compound; space group; method; remark; result; lab value
TaPt2Al5; I4/mmm; EAM (force field); doubtful: it relaxed to a cell whose proportions differ from the given one's by over 8%; "VRH shear modulus G 27.35 GPa; VRH-averaged elastic modulus E 76.09 GPa; elastic modulus C11 181.0 GPa; elastic modulus C12 163.3 GPa; elastic modulus C13 114.1 GPa; elastic modulus C33 99.72 GPa"; -
Ni2AgAuSe8; C2/m; PET-OMat-S (machine-learned potential); -; "VRH shear modulus G 18.28 GPa; VRH-averaged elastic modulus E 45.66 GPa; Poisson's ratio (Hill) 0.249; v_L (polycrystal) 2.856 km s⁻¹; polycrystalline transverse sound velocity 1.651 km s⁻¹; θ_D from elastic constants 195.5 K"; -
palladium monogermanide; Cmcm; PET-MAD-S 1.6 (machine-learned potential); -; "VRH shear modulus G 38.36 GPa; VRH-averaged elastic modulus E 103.7 GPa; Poisson's ratio (Hill) 0.352; v_L (polycrystal) 4.377 km s⁻¹; polycrystalline transverse sound velocity 2.092 km s⁻¹; θ_D from elastic constants 272.6 K"; PdGe (orthorhombic MnP-type, Pnma): Debye temperature = 299 K (ceramic, calorimetric, low-temperature specific heat fit below 6 K)
NiPtRhMn; Pmmm; SevenNet-0 (machine-learned potential); -; "VRH shear modulus G 67.12 GPa; VRH-averaged elastic modulus E 174.9 GPa; Poisson's ratio (Hill) 0.303; v_L (polycrystal) 4.304 km s⁻¹; polycrystalline transverse sound velocity 2.289 km s⁻¹; θ_D from elastic constants 321.1 K"; -
NiFe₅Mn; R3m; MACE-MPA-0 (machine-learned potential); -; "VRH shear modulus G 50.72 GPa; VRH-averaged elastic modulus E 132.6 GPa; elastic modulus C11 223.4 GPa; elastic modulus C12 70.26 GPa; elastic modulus C13 41.01 GPa; elastic modulus C33 280.7 GPa"; -
AlCo₇; Fm3̄m; SevenNet-0 (machine-learned potential); -; "VRH shear modulus G 67.88 GPa; VRH-averaged elastic modulus E 169.2 GPa; elastic modulus C11 162.0 GPa; elastic modulus C12 85.98 GPa; elastic modulus C44 100.1 GPa; Poisson's ratio (Hill) 0.247"; -
Sn4GeSi3; Cm; SevenNet-0 (machine-learned potential); -; "VRH shear modulus G 13.65 GPa; VRH-averaged elastic modulus E 37.54 GPa; Poisson's ratio (Hill) 0.375; empirically estimated Vickers hardness 2.062 GPa; v_L (polycrystal) 3.818 km s⁻¹; polycrystalline transverse sound velocity 1.709 km s⁻¹"; -
Ni₅VAs; P4/mmm; PBEsol; -; "VRH shear modulus G 64.54 GPa; VRH-averaged elastic modulus E 174.7 GPa; elastic modulus C11 249.6 GPa; elastic modulus C12 177.9 GPa; elastic modulus C13 172.7 GPa; elastic modulus C33 247.3 GPa"; -
strontium nitride iodide; R3̄m; PET-OMat-S (machine-learned potential); -; "VRH shear modulus G 24.29 GPa; VRH-averaged elastic modulus E 60.67 GPa; elastic modulus C11 81.06 GPa; elastic modulus C12 25.96 GPa; elastic modulus C13 18.95 GPa; elastic modulus C33 73.43 GPa"; -
Lu3FeO6; Cmc21; PET-OMat-S (machine-learned potential); -; "VRH shear modulus G 66.10 GPa; VRH-averaged elastic modulus E 172.3 GPa; Poisson's ratio (Hill) 0.304; v_L (polycrystal) 5.130 km s⁻¹; polycrystalline transverse sound velocity 2.724 km s⁻¹; θ_D from elastic constants 389.3 K"; -
HfGeO4; Cmmm; MACE-MPA-0 (machine-learned potential); -; "VRH shear modulus G 104.3 GPa; VRH-averaged elastic modulus E 265.4 GPa; Poisson's ratio (Hill) 0.273; v_L (polycrystal) 6.545 km s⁻¹; polycrystalline transverse sound velocity 3.659 km s⁻¹; θ_D from elastic constants 542.0 K"; -
La2RhGa4Ge2; I4/mmm; MACE-MPA-0 (machine-learned potential); -; "VRH shear modulus G 43.91 GPa; VRH-averaged elastic modulus E 109.2 GPa; elastic modulus C11 135.2 GPa; elastic modulus C12 40.99 GPa; elastic modulus C13 40.52 GPa; elastic modulus C33 125.8 GPa"; -
SnIn₄Te₄; Pa3̄; PET-MAD-S 1.6 (machine-learned potential); -; "VRH shear modulus G 13.32 GPa; VRH-averaged elastic modulus E 34.10 GPa; elastic modulus C11 39.39 GPa; elastic modulus C12 18.99 GPa; elastic modulus C44 15.94 GPa; Poisson's ratio (Hill) 0.280"; -
Ni₂CoNb₂Si₄; P3m1; PET-OMat-S (machine-learned potential); -; "VRH shear modulus G 51.02 GPa; VRH-averaged elastic modulus E 137.9 GPa; elastic modulus C11 213.6 GPa; elastic modulus C12 123.8 GPa; elastic modulus C13 124.2 GPa; elastic modulus C33 222.5 GPa"; -
Zr₃HfO₈; C222; MACE-MPA-0 (machine-learned potential); -; "VRH shear modulus G 35.00 GPa; VRH-averaged elastic modulus E 97.71 GPa; Poisson's ratio (Hill) 0.396; v_L (polycrystal) 6.120 km s⁻¹; polycrystalline transverse sound velocity 2.542 km s⁻¹; θ_D from elastic constants 348.6 K"; -
Sn₂CdNiU₂; P6̄m2; PET-OMat-S (machine-learned potential); -; "VRH shear modulus G 37.17 GPa; VRH-averaged elastic modulus E 96.99 GPa; elastic modulus C11 133.2 GPa; elastic modulus C12 88.09 GPa; elastic modulus C13 52.20 GPa; elastic modulus C33 109.0 GPa"; -
Al₄GaAs₄Sb; Imm2; MACE-MPA-0 (machine-learned potential); -; "VRH shear modulus G 31.67 GPa; VRH-averaged elastic modulus E 82.79 GPa; Poisson's ratio (Hill) 0.307; empirically estimated Vickers hardness 4.782 GPa; v_L (polycrystal) 5.294 km s⁻¹; polycrystalline transverse sound velocity 2.792 km s⁻¹"; -
AgIn4; I41/a; PET-OMat-S (machine-learned potential); -; "VRH shear modulus G 4.77 GPa; VRH-averaged elastic modulus E 13.74 GPa; elastic modulus C11 46.09 GPa; elastic modulus C12 30.76 GPa; elastic modulus C13 32.81 GPa; elastic modulus C33 51.76 GPa"; -
HgPb₂SSe₂; Cmc2₁; LDA; -; "VRH shear modulus G 23.03 GPa; VRH-averaged elastic modulus E 59.22 GPa; Poisson's ratio (Hill) 0.286; v_L (polycrystal) 2.996 km s⁻¹; polycrystalline transverse sound velocity 1.641 km s⁻¹; θ_D from elastic constants 183.8 K"; -
Ga₂Os₂LaC; P4/mmm; PET-OMAD-S (machine-learned potential); -; "VRH shear modulus G 87.57 GPa; VRH-averaged elastic modulus E 222.9 GPa; elastic modulus C11 350.8 GPa; elastic modulus C12 114.9 GPa; elastic modulus C13 82.30 GPa; elastic modulus C33 241.8 GPa"; -
Nb4Ga2BC; P312; PET-OMAD-S (machine-learned potential); -; "VRH shear modulus G 94.88 GPa; VRH-averaged elastic modulus E 237.8 GPa; highest Γ-point phonon frequency of the simulation cell 683.3 cm^-1; relative energy E_rel (reference: P3̄1m ordering) -0.249 meV per atom; Poisson's ratio (Hill) 0.253; v_L (polycrystal) 6.132 km s⁻¹"; -
CsRbPtC2; P3m1; MACE-MPA-0 (machine-learned potential); -; "VRH shear modulus G 13.87 GPa; VRH-averaged elastic modulus E 36.95 GPa; elastic modulus C11 34.70 GPa; elastic modulus C12 20.84 GPa; elastic modulus C13 5.85 GPa; elastic modulus C33 289.5 GPa"; -
Ba2PbS3; P-3m1; WC; -; "VRH shear modulus G 26.70 GPa; VRH-averaged elastic modulus E 68.17 GPa; elastic modulus C11 84.15 GPa; elastic modulus C12 28.14 GPa; elastic modulus C13 40.01 GPa"; -
TiAlNaSe₄; I4̄; SevenNet-l3i5+D3(BJ) (machine-learned potential); -; "VRH shear modulus G 4.60 GPa; VRH-averaged elastic modulus E 12.83 GPa; elastic modulus C11 38.71 GPa; elastic modulus C12 16.94 GPa; elastic modulus C13 18.63 GPa; elastic modulus C33 18.12 GPa"; -